Relaxed structures from a DFT study of vanadium (V, which isn't a vacancy) on Pb's site in Pb2ZrTiO6 (R3m)

They can include metastable forms and reference structures, such as a clean host or a free molecule. Learned potentials proposed many of the starting structures, and made any amorphous part.

A periodic cell (O36Pb11Ti6VZr6, charge -3), relaxed in r2SCAN with forces of up to 0.23 eV/Å left:
60
Lattice="5.7339 -6.621 -4.7477 -2.867 8.2762 -4.7477 5.7339 6.621 4.7477" pbc="T T T"
O 4.302 2.476 -7.602
Ti 2.838 1.65 -6.241
O 4.359 0.906 -5.369
O 5.514 -1.648 -5.328
O 2.94 3.333 -5.314
O 4.424 5.705 -5.277
O 7.228 5.818 -5.328
O 1.505 5.912 -5.268
Pb 5.574 3.414 -4.899
Zr 5.744 -0.026 -3.922
Zr 2.77 4.927 -3.893
Zr 8.531 4.974 -3.888
O 3.959 -0.699 -3.059
O 4.449 4.191 -2.966
O 1.568 8.976 -2.878
O 7.341 9.101 -2.897
O 7.118 -0.925 -2.757
O 5.579 1.721 -2.822
O 1.32 4.089 -2.783
O 7.091 4.116 -2.772
O 8.726 6.721 -2.85
O 3.008 6.57 -2.653
Pb 6.022 -3.416 -2.573
Pb 8.851 1.691 -2.57
O 4.351 9.146 -2.577
Pb 5.497 6.433 -2.507
Pb -0.103 6.757 -2.464
V 4.014 0.972 -1.825
Ti 8.669 -1.654 -1.575
Ti 2.974 -1.585 -1.628
Ti 5.659 3.211 -1.542
Ti 0.069 3.293 -1.535
Ti 2.85 8.288 -1.499
O 3.97 2.741 -0.711
O 8.712 0.002 -0.581
O 2.76 0.063 -0.587
O 9.861 2.584 -0.593
O 5.531 5.037 -0.553
O 4.384 12.216 -0.564
O 1.413 7.419 -0.533
O 7.217 7.47 -0.5
O 2.816 9.884 -0.46
O 7 2.46 -0.404
O 4.268 7.501 -0.421
O 1.177 2.506 -0.31
Pb 5.924 -0.105 -0.198
Pb 8.726 4.767 -0.242
Pb 3.045 5.032 -0.182
Pb 5.497 10.056 -0.215
Pb 0.094 0.103 -0.051
Zr 2.998 1.658 0.773
Zr 5.836 6.66 0.849
Zr 8.585 1.598 0.862
O 8.664 3.399 1.838
O 4.151 5.772 1.825
O 4.315 10.628 1.835
O 2.843 3.382 1.916
O 7.044 5.573 1.998
O 5.584 8.294 2.046
Pb 5.941 3.426 2.262

A periodic cell (O36Pb11Ti6VZr6, charge -2, atomic moments summing to 2.5 μB), relaxed in r2SCAN with forces of up to 0.17 eV/Å left:
60
Lattice="5.7339 -6.621 -4.7477 -2.867 8.2762 -4.7477 5.7339 6.621 4.7477" pbc="T T T"
O 4.195 2.51 -7.612
Ti 2.85 1.644 -6.236
O 4.358 0.88 -5.376
O 5.605 -1.646 -5.335
O 2.918 3.333 -5.317
O 1.413 5.833 -5.255
O 4.297 5.814 -5.297
O 7.153 5.797 -5.326
Pb 5.685 3.363 -4.827
Pb 3.154 8.062 -4.831
Zr 5.753 -0.03 -3.963
Zr 2.803 4.885 -3.887
Zr 8.567 5.032 -3.909
O 7.181 -0.903 -2.86
O 4.12 -0.794 -2.906
O 5.638 1.764 -2.897
O 7.088 4.107 -2.878
O 4.425 4.196 -2.89
O 8.67 6.746 -2.86
O 1.275 4.117 -2.838
O 2.955 6.655 -2.836
O 1.45 8.963 -2.813
O 4.205 9.101 -2.82
O 7.266 9.075 -2.845
Pb 5.977 -3.404 -2.54
Pb 8.721 1.81 -2.499
Pb 5.565 6.484 -2.46
Pb -0.011 6.72 -2.498
V 4.045 0.969 -1.802
Ti 8.651 -1.651 -1.57
Ti 2.93 -1.633 -1.557
Ti 5.719 3.265 -1.559
Ti 0.056 3.303 -1.503
Ti 2.85 8.309 -1.519
O 8.536 -0.005 -0.565
O 9.955 2.497 -0.575
O 5.675 5.032 -0.572
O 1.458 7.372 -0.576
O 4.3 12.284 -0.582
O 2.693 0.013 -0.523
O 7.147 2.535 -0.538
O 4.216 2.609 -0.519
O 4.296 7.451 -0.55
O 7.226 7.45 -0.498
O 2.84 9.88 -0.513
O 1.267 2.528 -0.378
Pb 0.128 0.123 -0.052
Pb 8.555 4.883 -0.108
Pb 2.977 4.996 -0.088
Pb 5.599 10.003 -0.051
Zr 2.94 1.649 0.82
Zr 8.636 1.627 0.869
Zr 5.788 6.674 0.863
O 2.77 3.395 1.918
O 8.571 3.396 1.854
O 7.12 5.599 1.907
O 4.187 5.742 1.851
O 5.61 8.369 1.934
O 4.288 10.659 1.856
Pb 5.921 3.408 2.233

A periodic cell (O36Pb11Ti6VZr6, atomic moments summing to 2.6 μB), relaxed in r2SCAN with forces of up to 0.24 eV/Å left:
60
Lattice="5.7339 -6.621 -4.7477 -2.867 8.2762 -4.7477 5.7339 6.621 4.7477" pbc="T T T"
O 4.317 2.383 -7.581
Ti 2.833 1.624 -6.247
O 5.565 -1.665 -5.265
O 4.314 0.836 -5.338
O 2.956 3.329 -5.319
O 1.463 5.832 -5.299
O 4.352 5.802 -5.284
O 7.206 5.809 -5.341
Pb 2.981 -1.7 -4.858
Pb 5.518 3.318 -4.857
Pb 3.008 8.148 -4.754
Zr 5.831 -0.019 -3.965
Zr 2.782 4.887 -3.854
Zr 8.524 4.982 -3.894
O 3.04 -3.187 -2.882
O 7.254 -0.893 -2.855
O 5.585 1.772 -2.913
O 4.416 4.188 -2.889
O 2.978 6.686 -2.879
O 8.66 6.72 -2.857
O 1.559 9.02 -2.898
O 7.342 9.138 -2.875
O 4.191 -0.689 -2.817
O 1.289 4.115 -2.784
O 7.1 4.078 -2.796
O 4.289 9.023 -2.818
Pb 5.677 -3.36 -2.462
Pb 8.779 1.731 -2.5
Pb 5.51 6.561 -2.491
Pb -0.167 6.712 -2.543
V 3.787 1.118 -2.056
Ti 2.821 -1.683 -1.514
Ti 8.578 -1.635 -1.515
Ti 0.074 3.292 -1.492
Ti 5.792 3.324 -1.543
Ti 2.84 8.316 -1.521
O 2.775 0.01 -0.596
O 4.257 2.44 -0.638
O 9.954 2.5 -0.601
O 1.444 7.414 -0.589
O 8.617 -0.006 -0.535
O 7.112 2.493 -0.503
O 5.628 4.943 -0.544
O 4.283 7.419 -0.543
O 7.193 7.452 -0.535
O 2.906 9.902 -0.539
O 4.364 12.347 -0.528
O 1.279 2.501 -0.375
Pb 0.043 0.09 -0.051
Pb 3.03 5.031 -0.066
Pb 5.548 9.951 -0.052
Zr 2.872 1.667 0.84
Zr 8.611 1.658 0.867
Zr 5.824 6.654 0.876
O 2.983 3.393 1.885
O 7.19 5.602 1.903
O 4.254 5.739 1.869
O 5.62 8.365 1.929
O 4.31 10.683 1.853
Pb 5.624 3.437 2.227

A periodic cell (O36Pb11Ti6VZr6, charge +2, atomic moments summing to 0.9 μB), relaxed in r2SCAN:
60
Lattice="5.7339 -6.621 -4.7477 -2.867 8.2762 -4.7477 5.7339 6.621 4.7477" pbc="T T T"
O 4.329 2.334 -7.602
Ti 2.826 1.616 -6.229
O 4.293 0.797 -5.336
O 2.963 3.326 -5.323
O 4.386 5.744 -5.288
O 7.201 5.793 -5.335
O 1.479 5.871 -5.305
O 5.531 -1.693 -5.216
Pb 2.985 -1.667 -4.962
Pb 5.484 3.448 -4.926
Pb 3.02 8.141 -4.726
Zr 5.88 -0.049 -4.046
Zr 8.52 4.97 -3.896
Zr 2.779 4.887 -3.832
O 3.064 -3.145 -2.876
O 4.417 4.15 -2.888
O 2.995 6.686 -2.873
O 1.586 9.048 -2.918
O 7.335 9.136 -2.879
O 7.245 -0.895 -2.844
O 4.168 -0.561 -2.804
O 5.431 1.643 -2.799
O 7.091 3.984 -2.812
O 1.281 4.122 -2.765
O 8.628 6.699 -2.843
O 4.323 8.997 -2.801
Pb -0.214 6.683 -2.586
Pb 5.684 -3.362 -2.457
Pb 8.796 1.731 -2.513
Pb 5.517 6.676 -2.499
V 3.861 1.071 -2.028
Ti 2.809 -1.77 -1.544
Ti 8.582 -1.616 -1.518
Ti 0.081 3.268 -1.486
Ti 5.813 3.393 -1.538
Ti 2.853 8.344 -1.523
O 4.189 2.353 -0.75
O 2.955 0.122 -0.721
O 9.944 2.488 -0.597
O 1.462 7.44 -0.568
O 2.938 9.929 -0.556
O 8.632 -0.023 -0.497
O 7.068 2.476 -0.486
O 5.622 4.906 -0.495
O 4.278 7.405 -0.53
O 7.174 7.454 -0.531
O 4.388 12.415 -0.47
O 1.274 2.482 -0.365
Pb 11.4 0.065 -0.051
Pb 3.048 5.1 -0.096
Pb 5.58 9.918 -0.021
Zr 2.841 1.682 0.87
Zr 8.6 1.683 0.85
Zr 5.844 6.648 0.907
O 3.018 3.388 1.884
O 7.223 5.637 1.929
O 4.249 5.753 1.88
O 5.619 8.376 1.931
O 4.293 10.694 1.879
Pb 5.57 3.413 2.218

A periodic cell (O36Pb11Ti6VZr6, charge +3), relaxed in r2SCAN with forces of up to 0.11 eV/Å left:
60
Lattice="5.7339 -6.621 -4.7477 -2.867 8.2762 -4.7477 5.7339 6.621 4.7477" pbc="T T T"
O 4.291 2.478 -7.353
Ti 2.891 1.713 -6.237
O 1.506 5.855 -5.371
O 2.646 3.298 -5.257
O 4.138 0.767 -5.245
O 4.452 5.819 -5.195
O 7.315 6.132 -5.22
O 5.521 -1.828 -5.085
Pb 0.122 3.275 -4.983
Pb 2.95 -1.574 -4.869
Pb 5.818 3.31 -4.883
V 7.681 7.813 -4.447
Zr 2.93 5.097 -3.963
Zr 5.713 -0.027 -3.909
Zr 8.679 4.9 -3.833
O 7.244 9.038 -3.068
O 3.142 -3.276 -2.998
O 8.469 6.835 -3.013
O 5.672 1.806 -2.885
O 1.22 4.324 -2.915
O 1.392 9.025 -2.875
O 4.197 -0.785 -2.782
Pb 8.765 1.517 -2.784
O 6.93 4.293 -2.844
O 2.824 6.759 -2.795
O 7.209 -0.775 -2.698
O 4.168 4.069 -2.73
Pb 5.498 -3.213 -2.599
Pb 0.03 6.951 -2.613
O 4.134 9.225 -2.634
Pb 3.095 1.821 -2.533
Pb 5.687 6.434 -2.356
Ti 8.498 -1.669 -1.658
Ti 0.199 3.498 -1.691
Ti 2.801 -1.596 -1.47
Ti 5.791 3.282 -1.527
Ti 2.799 8.285 -1.503
O 0.242 0.212 -0.56
O 7.245 2.559 -0.578
O 1.522 2.686 -0.609
O 1.29 7.483 -0.56
O 7.045 7.466 -0.586
O 8.912 0.093 -0.491
O 4.363 2.406 -0.522
O 5.57 4.984 -0.511
O 4.436 12.197 -0.519
O 2.97 -0.063 -0.423
O 4.116 7.516 -0.4
O 2.587 9.961 -0.435
Pb 5.398 0.083 -0.174
Pb 3.112 5.012 -0.248
Zr 2.665 1.705 0.833
Zr 8.332 1.616 0.903
Zr 5.822 6.678 0.989
O 4.171 5.837 1.838
O 7.224 5.582 1.918
O 5.63 8.488 1.92
O 2.989 3.433 1.975
O 4.146 10.626 2.219
Pb 5.659 3.44 2.314

A periodic cell (O36Pb11Ti6VZr6, charge +2, atomic moments summing to 0.9 μB), relaxed in r2SCAN with forces of up to 0.11 eV/Å left:
60
Lattice="5.7339 -6.621 -4.7477 -2.867 8.2762 -4.7477 5.7339 6.621 4.7477" pbc="T T T"
O 4.253 2.356 -7.558
O 3.04 0.131 -7.548
Ti 3.001 1.578 -6.085
O 2.767 3.349 -5.425
O 5.731 -1.571 -5.311
O 4.102 5.891 -5.347
O 6.899 5.689 -5.09
O 4.222 0.956 -4.965
O 1.185 5.881 -5.005
Pb 5.862 3.355 -4.86
V -2.224 7.944 -4.249
O 7.739 8.749 -4.222
Zr 2.864 4.873 -3.957
Zr 8.617 4.939 -3.969
Zr 5.665 -0.075 -3.84
O 7.227 -1.002 -2.961
O -1.193 4.24 -2.976
O 4.5 4.074 -2.939
O 7.264 4.023 -2.757
O 2.986 6.67 -2.777
O 1.634 9.124 -2.804
O 4.464 9.064 -2.83
Pb 8.428 1.536 -2.731
O 5.963 1.673 -2.693
O 1.47 4.171 -2.68
Pb 0.147 6.269 -2.652
Pb 5.986 -3.297 -2.626
O 4.288 -0.837 -2.53
Pb 2.585 1.438 -2.472
Pb 5.622 6.523 -2.493
Ti 2.872 -1.768 -1.594
Ti 8.677 -1.699 -1.544
Ti 5.673 3.238 -1.547
Ti -0.027 3.265 -1.519
Ti 2.863 8.182 -1.521
O 8.263 0.052 -0.72
O 7.136 7.545 -0.67
O 9.876 2.776 -0.637
O 5.771 4.993 -0.611
O 3.031 9.98 -0.576
O 4.29 2.518 -0.511
O 4.353 7.508 -0.479
O 4.024 12.872 -0.458
O 2.377 0.124 -0.447
O 1.364 2.675 -0.382
Pb 8.382 4.793 -0.394
O 1.53 7.531 -0.42
O 7.147 2.632 -0.322
Pb 2.633 4.837 -0.261
Pb 5.861 -0.215 -0.231
Pb 5.668 9.706 -0.21
Zr 8.697 1.557 0.612
Zr 2.984 1.642 0.887
Zr 5.67 6.503 0.906
O 7.35 5.773 1.765
O 5.853 8.356 1.922
Pb 5.997 2.99 2.046
O 2.72 3.294 2.047
O 4.234 5.672 2.01
O 8.583 3.294 2.106

A periodic cell (O36Pb11Ti6VZr6, charge +1, atomic moments summing to 1.8 μB), relaxed in r2SCAN with forces of up to 0.16 eV/Å left:
60
Lattice="5.7339 -6.621 -4.7477 -2.867 8.2762 -4.7477 5.7339 6.621 4.7477" pbc="T T T"
O 3.099 0.062 -7.577
O 4.389 2.293 -7.595
Ti 2.881 1.65 -6.23
O 2.846 3.37 -5.426
O 5.712 -1.602 -5.323
O 4.159 5.914 -5.346
O 4.253 0.909 -5.19
O 6.966 5.76 -5.132
O 1.198 5.866 -5.097
Pb 5.722 3.335 -4.816
V -2.228 7.96 -4.318
Zr 5.628 0.018 -3.853
Zr 8.597 4.936 -3.937
Zr 2.833 4.967 -3.931
O 7.617 8.865 -3.309
O 4.446 4.114 -2.957
O 7.192 -0.917 -2.945
O 4.399 9 -2.887
O 1.642 9.124 -2.863
O 5.852 1.744 -2.806
O 1.452 4.027 -2.791
O 7.201 4.039 -2.794
O 2.942 6.692 -2.814
O 4.214 -0.847 -2.668
Pb 5.968 -3.206 -2.569
Pb 8.452 1.665 -2.512
Pb 0.017 6.496 -2.483
Pb 5.616 6.573 -2.488
Pb 2.629 1.704 -2.446
Ti 8.676 -1.656 -1.505
Ti 2.869 -1.645 -1.533
Ti -0.028 3.306 -1.496
Ti 5.711 3.293 -1.509
Ti 2.856 8.25 -1.514
O 8.452 0.064 -0.646
O 4.255 2.51 -0.586
O 9.912 2.646 -0.616
O 5.745 4.989 -0.608
O 7.143 7.521 -0.632
O 3.045 9.99 -0.614
O 2.456 0.072 -0.517
O 1.355 2.567 -0.452
O 1.471 7.506 -0.516
O 4.3 7.451 -0.52
O 4.026 12.812 -0.506
O 7.119 2.56 -0.432
Pb 8.439 4.864 -0.184
Pb 5.972 -0.025 -0.097
Pb 2.72 5.003 -0.098
Pb 5.711 9.835 -0.079
Zr 8.824 1.57 0.829
Zr 2.982 1.672 0.874
Zr 5.675 6.573 0.888
O 7.261 5.68 1.748
O 4.497 10.776 1.786
O 4.2 5.673 1.926
O 5.803 8.339 1.919
O 8.526 3.303 2.05
O 2.713 3.353 1.975
Pb 6.023 3.171 2.125

A periodic cell (O36Pb11Ti6VZr6, charge +1, atomic moments summing to 1.8 μB), relaxed in r2SCAN with forces of up to 0.14 eV/Å left:
60
Lattice="5.7339 -6.621 -4.7477 -2.867 8.2762 -4.7477 5.7339 6.621 4.7477" pbc="T T T"
O 4.164 2.091 -7.94
Ti 2.733 1.625 -6.302
O 4.291 0.699 -5.411
O 3.113 3.307 -5.336
O 1.319 5.733 -5.274
O 4.16 5.923 -5.284
O 5.863 -1.814 -5.187
O 6.969 5.732 -5.229
O 1.448 1.022 -5.019
O -1.555 6.282 -4.961
Pb 5.625 3.324 -4.807
Zr 5.682 0.006 -3.933
Zr 2.779 4.927 -3.897
Zr 8.513 5.042 -3.945
O 4.115 -0.919 -2.875
O 4.409 4.242 -2.877
O 4.142 9.128 -2.889
O 7.1 -0.864 -2.796
O 5.523 1.743 -2.833
O 1.387 3.919 -2.787
O 7.111 4.002 -2.779
O 2.79 6.728 -2.839
O -1.421 4.384 -2.68
O 1.463 9.188 -2.704
Pb -0.136 6.574 -2.635
O 8.216 6.571 -2.564
O 7.146 9.15 -2.642
Pb 5.884 -3.222 -2.513
Pb 8.617 1.628 -2.539
Pb 2.917 1.667 -2.545
Pb 5.638 6.495 -2.529
O 1.245 -0.523 -2.344
Ti 2.962 -1.704 -1.625
Ti 8.59 -1.609 -1.486
Ti -0.03 3.25 -1.531
Ti 5.728 3.306 -1.489
Ti 2.827 8.218 -1.515
O 1.165 2.011 -0.646
O 9.835 2.622 -0.555
Pb 8.677 4.974 -0.607
O 4.301 7.476 -0.583
O 2.989 0.032 -0.529
O 8.496 0.033 -0.513
O 4.137 2.658 -0.526
O 5.788 5.036 -0.517
O 3.038 10.01 -0.529
V 1.02 -0.05 -0.368
O 6.969 2.464 -0.436
O 1.486 7.491 -0.429
Pb 5.618 9.736 -0.201
Pb 5.914 -0.065 -0.145
Pb 2.788 5.016 -0.073
Zr 2.924 1.662 0.875
Zr 8.665 1.653 0.868
Zr 5.699 6.602 0.917
O 5.313 8.459 1.805
O 2.586 3.374 1.901
O 4.058 5.773 1.876
O 8.265 3.415 2.041
Pb 5.836 3.032 2.127

A periodic cell (O36Pb11Ti6VZr6, atomic moments summing to 2.7 μB), relaxed in r2SCAN with forces of up to 0.22 eV/Å left:
60
Lattice="5.7339 -6.621 -4.7477 -2.867 8.2762 -4.7477 5.7339 6.621 4.7477" pbc="T T T"
O 3.93 2.51 -7.731
Ti 2.847 1.681 -6.219
O 4.245 0.785 -5.352
O 7.13 5.599 -5.402
O 1.482 5.828 -5.351
O 5.684 -1.72 -5.243
O 2.756 3.245 -5.186
O 4.35 5.745 -5.249
Pb 0.084 3.347 -4.859
Pb 2.961 -1.502 -4.834
Pb 5.839 3.402 -4.845
V 8.047 8.56 -4.306
Zr 5.81 0.031 -3.874
Zr 2.896 4.979 -3.886
Zr 8.615 5.051 -3.929
O 8.356 6.85 -3.041
O 4.235 -0.818 -2.882
O 5.705 1.782 -2.893
O 1.192 4.242 -2.905
O 6.972 4.204 -2.893
O 2.724 6.747 -2.876
O 1.376 9.122 -2.801
O 4.103 9.125 -2.832
O 7.219 -0.883 -2.735
O 4.25 4.057 -2.732
O 7.017 9.078 -2.64
Pb 5.628 -3.12 -2.5
Pb 3.067 1.669 -2.503
Pb 8.76 1.886 -2.54
Pb 0.163 6.527 -2.47
Pb 5.838 6.653 -2.479
Ti 2.772 -1.67 -1.519
Ti 8.621 -1.594 -1.46
Ti 0.045 3.261 -1.49
Ti 5.744 3.34 -1.503
Ti 2.904 8.268 -1.477
O 1.576 2.584 -0.676
O 7.271 2.513 -0.638
O 1.427 7.367 -0.572
O 2.963 -0.025 -0.531
O 4.403 2.395 -0.52
O 5.67 4.914 -0.462
O 7.189 7.314 -0.536
O 4.277 7.447 -0.536
O 4.417 12.313 -0.456
O 10.266 2.208 -0.42
O 2.759 9.846 -0.433
O 8.887 -0.141 -0.322
Pb 5.478 0.005 -0.077
Pb 2.934 4.918 -0.056
Zr 2.689 1.58 0.836
Zr 8.469 1.718 0.883
Zr 5.748 6.608 0.925
O 2.911 3.389 1.794
O 5.695 8.429 1.834
O 8.681 3.445 1.875
O 4.208 5.752 1.93
O 7.238 5.758 1.98
Pb 5.388 3.166 2.129
O 4.137 10.662 2.089

A periodic cell (O36Pb11Ti6VZr6, charge +1, atomic moments summing to 1.8 μB), relaxed in r2SCAN with forces of up to 0.18 eV/Å left:
60
Lattice="5.7339 -6.621 -4.7477 -2.867 8.2762 -4.7477 5.7339 6.621 4.7477" pbc="T T T"
O 4.361 2.356 -7.559
O 3.106 0.059 -7.544
Ti 2.896 1.606 -6.22
O 2.798 3.377 -5.44
O 4.133 5.907 -5.366
O 5.709 -1.597 -5.3
O 4.214 0.988 -5.072
O 6.946 5.742 -5.104
O 1.212 5.901 -5.042
Pb 5.753 3.216 -4.866
V -2.218 7.96 -4.291
Zr 2.847 4.891 -3.952
Zr 8.595 4.921 -3.979
Zr 5.615 -0.067 -3.888
O 7.616 8.853 -3.369
O 7.241 -0.851 -2.951
O 4.49 4.109 -2.965
O -1.2 4.191 -2.971
O 5.915 1.743 -2.811
O 3.008 6.691 -2.814
O 1.659 9.148 -2.845
O 4.418 9.085 -2.825
Pb 8.412 1.442 -2.659
O 7.252 4.092 -2.728
O 1.472 4.159 -2.685
Pb 5.963 -3.35 -2.606
O 4.261 -0.775 -2.553
Pb 2.643 1.401 -2.551
Pb 0.047 6.291 -2.639
Pb 5.638 6.502 -2.536
Ti 2.865 -1.743 -1.571
Ti -0.021 3.221 -1.551
Ti 8.69 -1.711 -1.538
Ti 5.693 3.246 -1.549
Ti 2.852 8.183 -1.535
O 8.402 0.038 -0.645
O 4.287 2.523 -0.555
O 9.924 2.652 -0.629
O 5.752 4.994 -0.612
O 7.128 7.541 -0.65
O 3.03 9.97 -0.59
O 2.428 0.119 -0.499
O 1.48 7.527 -0.499
O 4.326 7.51 -0.472
O 4.071 12.833 -0.466
O 1.343 2.63 -0.391
O 7.123 2.611 -0.373
Pb 8.378 4.735 -0.412
Pb 5.937 -0.184 -0.211
Pb 2.599 4.834 -0.236
Pb 5.624 9.697 -0.211
Zr 8.811 1.528 0.759
Zr 2.983 1.637 0.853
Zr 5.669 6.496 0.875
O 7.344 5.782 1.748
O 5.857 8.343 1.912
Pb 6.007 2.958 2.007
O 2.725 3.355 1.969
O 4.242 5.708 2.011
O 8.598 3.314 2.082

A periodic cell (O36Pb11Ti6VZr6, charge +1, atomic moments summing to 1.8 μB), relaxed in r2SCAN:
60
Lattice="5.7339 -6.621 -4.7477 -2.867 8.2762 -4.7477 5.7339 6.621 4.7477" pbc="T T T"
O 3.89 2.506 -7.773
Ti 2.862 1.687 -6.165
O 4.256 0.77 -5.367
O 7.129 5.571 -5.427
O 1.471 5.791 -5.351
O 5.676 -1.765 -5.202
O 4.364 5.752 -5.226
O 2.787 3.214 -5.142
Pb 0.057 3.361 -4.863
Pb 5.844 3.417 -4.863
Pb 2.958 -1.53 -4.833
V 7.996 8.621 -4.208
Zr 5.821 0.035 -3.857
Zr 2.896 4.985 -3.888
Zr 8.611 5.041 -3.943
O 8.307 6.926 -3.2
O 4.26 -0.832 -2.858
O 5.705 1.798 -2.899
O 1.185 4.24 -2.886
O 6.95 4.264 -2.889
O 2.71 6.753 -2.879
O 1.36 9.124 -2.779
O 4.089 9.143 -2.809
O 7.233 -0.862 -2.705
O 4.24 4.077 -2.705
O 7.062 9.157 -2.678
Pb 8.803 1.867 -2.592
Pb 5.617 -3.083 -2.533
Pb 3.066 1.665 -2.495
Pb 0.166 6.543 -2.477
Pb 5.795 6.571 -2.491
Ti 2.771 -1.671 -1.517
Ti 0.084 3.276 -1.498
Ti 5.736 3.339 -1.513
Ti 2.895 8.26 -1.467
Ti 8.624 -1.595 -1.447
O 7.286 2.526 -0.66
O 1.596 2.571 -0.692
O 1.422 7.342 -0.574
O 7.188 7.324 -0.59
O 2.973 -0.042 -0.512
O 4.415 2.385 -0.505
O 5.672 4.916 -0.458
O 4.258 7.428 -0.527
O 4.417 12.282 -0.48
O 10.339 2.085 -0.388
O 2.76 9.818 -0.378
O 8.944 -0.166 -0.248
Pb 5.462 -0.013 -0.09
Pb 2.942 4.94 -0.064
Zr 2.692 1.592 0.844
Zr 8.399 1.727 0.865
Zr 5.755 6.609 0.922
O 2.9 3.395 1.799
O 8.681 3.454 1.833
O 5.671 8.441 1.813
O 4.226 5.754 1.944
O 7.269 5.78 1.963
Pb 5.381 3.202 2.11
O 4.124 10.67 2.108

A periodic cell (O36Pb11Ti6VZr6, charge +2, atomic moments summing to 0.9 μB), relaxed in r2SCAN with forces of up to 0.15 eV/Å left:
60
Lattice="5.7339 -6.621 -4.7477 -2.867 8.2762 -4.7477 5.7339 6.621 4.7477" pbc="T T T"
O 4.286 2.485 -7.348
Ti 2.879 1.704 -6.255
O 1.507 5.847 -5.383
O 7.279 6.057 -5.258
O 4.138 0.768 -5.242
O 2.64 3.295 -5.24
O 4.429 5.804 -5.216
O 5.514 -1.827 -5.091
Pb 0.13 3.256 -4.993
Pb 2.957 -1.579 -4.881
Pb 5.83 3.314 -4.881
V 7.733 7.85 -4.476
Zr 2.926 5.091 -3.959
Zr 5.72 -0.035 -3.902
Zr 8.677 4.939 -3.844
O 3.146 -3.264 -3.021
O 7.216 9.055 -2.983
O 5.684 1.803 -2.883
O 1.204 4.342 -2.925
O 8.465 6.803 -2.941
O 1.383 9.042 -2.88
O 4.202 -0.777 -2.782
O 6.924 4.282 -2.848
O 2.811 6.766 -2.809
O 7.22 -0.785 -2.731
Pb 8.747 1.508 -2.744
O 4.163 4.062 -2.734
Pb 5.494 -3.24 -2.586
Pb 0.02 6.962 -2.599
O 4.13 9.215 -2.64
Pb 3.117 1.822 -2.547
Pb 5.728 6.449 -2.342
Ti 0.192 3.505 -1.704
Ti 8.522 -1.658 -1.612
Ti 2.803 -1.601 -1.479
Ti 5.804 3.288 -1.519
Ti 2.808 8.28 -1.494
O 0.286 0.286 -0.596
O 7.254 2.57 -0.58
O 1.549 2.725 -0.632
O 1.285 7.481 -0.567
O 7.033 7.468 -0.552
O 8.837 0.081 -0.516
O 4.368 2.402 -0.529
O 5.581 4.984 -0.504
O 4.439 12.204 -0.515
O 2.989 -0.069 -0.429
O 4.117 7.514 -0.401
O 2.587 9.951 -0.442
Pb 5.399 0.083 -0.16
Pb 3.105 5.002 -0.209
Zr 2.65 1.703 0.816
Zr 8.356 1.589 0.913
Zr 5.828 6.674 1.018
O 4.171 5.843 1.844
O 2.987 3.438 1.936
O 7.239 5.582 1.915
O 5.634 8.508 1.904
O 4.136 10.633 2.215
Pb 5.603 3.402 2.319

A periodic cell (O36Pb11Ti6VZr6, charge +1, atomic moments summing to 1.8 μB), relaxed in r2SCAN with forces of up to 0.14 eV/Å left:
60
Lattice="5.7339 -6.621 -4.7477 -2.867 8.2762 -4.7477 5.7339 6.621 4.7477" pbc="T T T"
O 4.181 2.347 -7.764
Ti 2.852 1.681 -6.274
O 4.345 0.782 -5.371
O 5.811 -1.657 -5.314
O 2.985 3.266 -5.308
O 7.081 5.744 -5.257
O 1.364 5.8 -5.269
O 4.269 5.801 -5.32
Pb 5.651 3.349 -4.811
V -2.025 7.781 -4.481
Zr 5.684 0.042 -3.884
Zr 8.567 4.896 -3.904
Zr 2.866 5.013 -3.916
O 8.693 6.759 -3.002
O 7.155 -0.932 -2.867
O 5.801 1.753 -2.86
O 4.367 4.042 -2.886
O 1.426 4.05 -2.856
O 4.202 9.095 -2.921
O 4.181 -0.888 -2.828
O 7.108 4.106 -2.792
O 2.919 6.716 -2.827
O 1.512 9.083 -2.793
O 7.176 8.988 -2.72
Pb 5.946 -3.169 -2.535
Pb 2.759 1.869 -2.506
Pb 8.502 1.62 -2.427
Pb 0.082 6.472 -2.418
Pb 5.725 6.698 -2.44
Ti 2.938 -1.689 -1.602
Ti 8.684 -1.651 -1.488
Ti -0.023 3.26 -1.485
Ti 5.729 3.326 -1.494
Ti 2.871 8.263 -1.525
O 8.476 0.015 -0.552
O 4.294 2.43 -0.569
O 1.451 2.531 -0.564
O 7.269 7.317 -0.558
O 4.383 7.51 -0.587
O 3.006 9.968 -0.579
O 2.6 -0.049 -0.481
O 7.124 2.481 -0.522
O 10.015 2.522 -0.534
O 5.712 4.953 -0.538
O 1.522 7.423 -0.504
O 4.185 12.646 -0.486
Pb 5.921 0.068 -0.098
Pb 2.735 4.994 -0.074
Pb 8.468 5.082 -0.129
Pb 5.699 9.903 -0.048
Zr 8.736 1.631 0.879
Zr 2.948 1.667 0.854
Zr 5.686 6.599 0.911
O 7.21 5.704 1.85
O 2.743 3.376 1.911
O 4.142 5.777 1.917
O 5.759 8.388 1.875
O 4.428 10.771 1.88
O 8.447 3.352 2.005
Pb 5.92 3.198 2.191
